Al2 Bi1 La1 O6 (No. 155) by GGA-PBEsol -> CBM effective mass 0.32 m_0
Hg2Sb2Te5 (P-3m1), P-3m1 order with 43% unlike pairs by PBE+D3(BJ) (remark: doubtful: it includes the strain energy of another functional's geometry) -> energy difference ΔE with respect to the P-3m1 arrangement having 29% dissimilar-atom pairs 28.80 meV/atom
Rh1 Ru1 (No. 166) by SevenNet-0 (machine-learned potential) -> energy relative to the P2/m phase 1.23 meV/atom
Cr3 Se4 (No. 12), spins ferromagnetic by GGA-PBEsol -> enthalpy of formation -0.4 eV/atom
C (No. 227), at 9 GPa by GW (G₀W₀@PBE) -> computed band gap 5.4 eV [experimental value: C (diamond, Fd-3m) at ambient pressure: band gap = 5.5 eV]
Co5 Pd1 (No. 155), -1% uniaxial strain along [1-100] by SevenNet-0 (machine-learned potential) -> volume per atom 12 Å^3/atom
Au1 Cl6 Cu5 (No. 146) by GGA-PBE -> volume per atom 21 Å^3/atom
WMo2N3 (P-3m1), +1% uniaxial strain along [0001] by r2SCAN meta-GGA -> unit cell dimension a 2.840 Å, unit-cell edge length c 17.33 Å, D_calc 11.46 g cm⁻³, nearest-neighbor distance averaged over all atoms 2.177 Å, minimum first-shell distance around W 2.173 Å, d_max from W to its first coordination shell 2.180 Å